Experiment gives MgAg (Pm-3m) at ambient pressure a volume of 17.64 Å³/atom (diffraction). At the PBEsol+D3(BJ) level, B2 MgAg (at 8 gigapascals) shows a cell volume per atom of 15.5 Å^3/atom.
At the PBE level, HgZnSe2 (P3m1) (+1% uniaxial strain along [0001]) shows a strain energy of 0.554 meV atom⁻¹ and a stress along the uniaxial loading direction (positive for tension) of 0.647 GPa.
According to rev-vdW-DF2, CuBiS2 (No. 156) has a near-Fermi-level density of states (DOS, window half-width ≈ 0.2 eV) of 0.522 states/eV per atom and a ⟨vF⟩ of 3.687 10⁵ m/s.
At the LDA level, Fe2PtNi (R-3m) (remark: doubtful: it includes the strain energy of another functional's geometry) shows a formation enthalpy of 0.05 eV per atom.
According to PBE, Co3PtGeSi3 (No. 146) ((0001) plane strained biaxially by -1.2%) has an εzz (z normal to the (0001) plane) of 1.117 %.
According to PET-MAD-S 1.6 (machine-learned potential), Ga7P4As3 (No. 146) has a cell volume per atom of 21.3 Å^3/atom.
At the rSCAN level, CsCl-type CoSi (No. 221) shows a near-Fermi-level density of states (DOS, window half-width ≈ 0.2 eV) of 0.359 states/eV per atom, a ⟨vF⟩ of 3.847 10⁵ m/s, a spin polarization near the Fermi level of -45.06 %, a maximum local spin moment of 0.937 Bohr magnetons and a relative total energy (P213 phase taken as zero) of 171.0 meV atom⁻¹.
According to r2SCAN, LaScB2S6 (No. 148) has a cell volume per atom of 22.0 Å^3/atom.
As measured, LiAlSe2 (Pna21) has a band gap of 3.6 eV (powder, optical band gap). According to optB88-vdW, LiAlSe2 (No. 166) has a calculated Eg (direct) of 1.989 eV.
As measured, TiSi2 (Fddd) at ambient pressure has a volume of 14.14 Å³/atom (diffraction). According to SevenNet-l3i5 (machine-learned potential), C54-TiSi2 (at 1.5 gigapascals) has a cell volume per atom of 14.0 Å^3/atom.
According to r2SCAN, Pb2HfTiO6 (Pmm2) has a calculated band gap of 2.77 eV.
At the LDA level, Si2CGe (No. 156) (ε_[0001] = -2.25%, uniaxial) shows a near-Fermi-level density of states (DOS, window half-width ≈ 0.4 eV) of 0.153 states/eV per atom.
According to PBEsol, Sr2SnTiO6 (No. 87) (-1.5% biaxial (100) strain at constant perpendicular cell length) has an ε(0) of 26.8.
According to PBE, VWO5 (No. 107) has a formation enthalpy of -2.12 eV per atom.
According to MACE-MPA-0 (machine-learned potential), Bi4SbO4I (No. 12) has a K0 of 50 GPa.
According to PET-OMat-S (machine-learned potential), Ta2VC3 (No. 139) ((001) plane strained biaxially by -0.75%) has a cell volume per atom of 10.5 Å^3/atom.